Calculated properties

Formula & Space group & System & Method & Remark & Result & experimental value \\
\hline
PbP$_{2}$N$_{4}$ & P6$_{3}$, #173 & - & r²SCAN & - & density 6.17 g/cm³; energy above competing phases 27 meV/atom; cohesive energy 4.51 eV/atom & - \\
zirconium carbosulfide MAX phase & - & - & PBEsol & - & density 6.26 g/cm³; energy above competing phases -60 meV/atom; states at Fermi level 0.17 per eV per atom & density = 6.2 g/cm³ (theoretical density from lattice parameters) \\
MoGe & P2$_{1}$3, #198 & spin-orbit: if heavy & r²SCAN with the coupling to phonons & - & Sommerfeld coefficient γ in r2SCAN, with any correction for spin-orbit coupling 6.29 mJ/(mol K²) & - \\
MgNaSb & P4/nmm, #129 & - & r²SCAN+rVV10 & - & shear modulus 18 GPa; Young's modulus 46 GPa & - \\
CsVF3 & Pm-3m & - & HSE06 & - & volume 15.8 Å³ per atom & - \\
InAuGeTe$_{4}$ & I-4, #82 & temperature: 900, bands: hse06, carriers: electrons, doping: 19 & phonons at Γ and the response to a field (r²SCAN) & - & static permittivity, as AMSET was given it 16.2; polar phonon's effective energy 17 meV & - \\
RuCoB$_{2}$ & Pmn2$_{1}$, #31 & - & r²SCAN & - & formation energy -0.20 eV per atom & - \\
ordered Ge$_{0.75}$Si$_{0.25}$S$_{2}$ & P-4, #81 & - & optB86b-vdW & - & formation energy -0.43 eV per atom & - \\
Tm$_{6}$HoS$_{8}$ & Fm-3m, #225 & (100)-oriented surface & r²SCAN & - & surface energy 0.71 J/m² & - \\
PdS$_{2}$ (palladium disulfide) & R-3m, #166 & - & HSE06+D3 & - & calculated band gap 0.53 eV & PdS2 (Pbca): band gap = 0.7 eV \\
CdPtTe2Cl2 & P-3m1, No. 164 & - & r²SCAN+rVV10 & - & electron mass in the lightest direction 0.42 mₑ; electron mass in the heaviest direction 10.24 mₑ; density-of-states mass of the electrons 4.23 mₑ; electrons' distance to the next band at their edge 0.91 eV; electrons' least distance to the next band, among the states near their edge 0.47 eV; distance from the electrons' edge to the other spin's 0.00 eV & - \\
MoKO$_{2}$ & R-3m, #166 & temperature: 300, mass of: K, mass: 23.0 & Boltzmann equation in r²SCAN+U, with K's mass set to 23 & - & mean width of the phonons, as a share of their frequency, at 300 K by the Boltzmann equation in r2SCAN+U, with one element's mass changed 1.39 %; share of the lattice thermal conductivity that is tunnelling between modes at 300 K by the Boltzmann equation in r2SCAN+U, with one element's mass changed 1.11 %; share of the heat-carrying phonons' scattering that is by four-phonon collisions at 300 K by the Boltzmann equation in r2SCAN+U, with one element's mass changed 17.4 %; free path beyond which half of the heat is carried at 300 K by the Boltzmann equation in r2SCAN+U, with one element's mass changed 32.7 nm & - \\
Rh$_{15}$FeO$_{24}$ & R3, #146 & - & r²SCAN+U & - & volume 10.6 Å³ per atom & - \\
GaCuOS & P2$_{1}$/c, #14 & - & r²SCAN+rVV10 & - & magnetic moment 0.00 μB per atom & - \\
AgAlSi2P4 & Pmn21 & - & HSE06+D3 & - & calculated least direct gap 1.54 eV; density 3.46 g/cm³; energy above competing phases 53 meV/atom & - \\
PtMnO$_{4}$ & P2/m, #10 & (10-1)-oriented surface & r²SCAN & - & surface energy 1.11 J/m² & - \\
Al$_{3}$Zn$_{3}$N$_{5}$ & R3m, #160 & (01-12)-oriented surface & r²SCAN & may be polar & surface energy 1.86 J/m² & - \\
NiCsO$_{2}$ & Cmce, #64 & - & r²SCAN+U & - & volume 18.9 Å³ per atom & - \\
Be$_{2}$ZnSe$_{3}$ & I-4m2, #119 & - & DD-RSH-CAM with spin-orbit coupling & - & calculated band gap 3.75 eV & - \\
LuRb$_{3}$Ge$_{2}$O$_{7}$ & P6$_{3}$/mmc, #194 & (10-11)-oriented surface & r²SCAN & may be polar & surface energy 0.98 J/m² & - \\
Dy2InGe2 & P4/mbm, No. 127 & - & r²SCAN & - & volume 22.5 Å³ per atom & volume = 22.20 Å³/atom (120 K, diffraction) \\
VLiO$_{2}$ & C2/m, #12 & temperature: 300 & Boltzmann equation in the hybrid HSE06 & - & mean width of the phonons, as a share of their frequency, at 300 K by the Boltzmann equation in HSE06 3.02 %; share of the lattice thermal conductivity that is tunnelling between modes at 300 K by the Boltzmann equation in HSE06 3.46 % & - \\
VAl$_{2}$O$_{5}$ & C2/c, #15 & - & HSE06 & - & calculated band gap 3.21 eV & - \\
CaMgAg5 & I-4m2 & - & r²SCAN & - & magnetic moment 0.00 μB per atom & - \\